First-principles data

MACE-MPA-0 (machine-learned potential) predicts that CuGaSe₂ (copper gallium diselenide) (#194) (ε_biax = +3% in the (0001) plane) has a cell volume per atom of 24.6 Å^3/atom. In experiments on unstrained CuGaSe2 (I-42d), the volume is 21.76 Å³/atom (293 K, diffraction). LDA predicts that Mn2SSe (C2/m) has a calculated electronic band gap of 0.00 eV. PBEsol predicts that GeO₈Ti₃ (#156) (remark: doubtful) has a hole effective mass m_h* harmonically averaged over directions of 1.307 m₀. LDA predicts that HfCoRuSi2 (Cmme) (remark: doubtful: it includes the strain energy of another functional's geometry) has a ΔH_f of -0.77 eV/atom. PBE gives CdSn₂Te₃ (#164) a ΔH_f of -0.28 eV/atom. revTPSS gives Ge₃MoSi₃W₂ (#107) a near-Fermi-level density of states (DOS, window half-width ≈ 0.2 eV) of 0.154 states/eV per atom. r2SCAN gives LaNb₂O₈Y (#3) a hole effective mass m_h* harmonically averaged over directions of 1.952 m₀. PET-OMat-S (machine-learned potential) predicts that NiPdSi₄Ti₂ (#6) (uniaxially strained by +2.4% along [001]) has an E_strain of 1.986 meV per atom and an applied uniaxial stress (σ > 0 for tension) of 1.615 GPa.